DFT results

| crystal | space group | case | method | remark | volume [Å³/atom] | observed |
|---|---|---|---|---|---|---|
| Cu3As2O8 | P-1, #2 | ε_[100] = -1.5%, uniaxial | PET-OMat-S (machine-learned potential) | not the ground state | 12.8 | unstrained Cu3As2O8 (P21/c): volume = 11.85 Å³/atom (diffraction) |
| body-centered cubic Ag | - | pressure: 5 GPa | r²SCAN | - | 16.7 | Ag (Fm-3m) at ambient pressure: volume = 17.06 Å³/atom (diffraction) |
| Ta2N | P-31m | +0.75% biaxial strain in the (0001) plane | HSE06 | - | 13.3 | - |
| BaScRhO6 | P-31c, #163 | -1% isotropic strain within the (0001) plane | PET-OMat-S (machine-learned potential) | - | 15.8 | - |
| CrRu2Rh6 | C2/m, #12 | - | HSEsol | - | 12.9 | - |
| YbPt | Pm-3m, #221 | +1.2% isotropic strain within the (111) plane | PET-OMat-S (machine-learned potential) | - | 20.5 | unstrained YbPt (Pnma): volume = 20.63 Å³/atom (diffraction) |
| TiTaCr | Imma, #74 | - | HSE06 | - | 15.2 | - |
| Nb9Cu | Cmmm, #65 | - | r²SCAN | - | 17.4 | - |